Mg2GaB2 (R-3m); DFT (r2SCAN); net spin moment 0.00 μ_B/atom
monoclinic SrCrSiO₄ (C2/c); r²SCAN+U; net spin moment 0.00 μ_B/atom
Th2Po (P4/nmm); r²SCAN+rVV10; net spin moment 0.00 μ_B/atom
orthorhombic MoO₂ (Pbcn); r²SCAN+U; net spin moment 0.67 μ_B/atom
orthorhombic Be₃OF₄ (Ima2); DFT (r2SCAN); net spin moment 0.00 μ_B/atom
tetragonal EuZn₂Ge₂ (I4/mmm); DFT (r2SCAN); net spin moment 1.40 μ_B/atom; vs measured: saturation moment per atom = 1.32 μB (powder, in a saturating field, 2 K, magnetization at 5.5 T)
monoclinic CrVCl₂F₄ (C2/c); r²SCAN+U; net spin moment 0.00 μ_B/atom
Li2ZnO2 (P3221); DFT (r2SCAN); net spin moment 0.00 μ_B/atom
orthorhombic RbDy₂CuSe₄ (Cmcm); DFT (PBE) (remark: 4f moments left out); net spin moment 0.00 μ_B/atom
tetragonal KAgPdF₆ (I4̄); DFT (r2SCAN); net spin moment 0.00 μ_B/atom
cubic Ra₂NbMoO₆ (Fm3̄m); hybrid DFT (HSE06); net spin moment 0.00 μ_B/atom
Sc4N2S3 (C2/m); DFT (r2SCAN); net spin moment 0.00 μ_B/atom
tetragonal CoTeO₄ (I4₁md); hybrid DFT (HSE06); net spin moment 0.00 μ_B/atom
Ba2YAuO4 (P4/mmm); DFT (r2SCAN); net spin moment 0.00 μ_B/atom
Co9P (Cmcm); DFT (r2SCAN); net spin moment 1.49 μ_B/atom
hexagonal YNi₃Ga₂ (P6/mmm); DFT (r2SCAN); net spin moment 0.00 μ_B/atom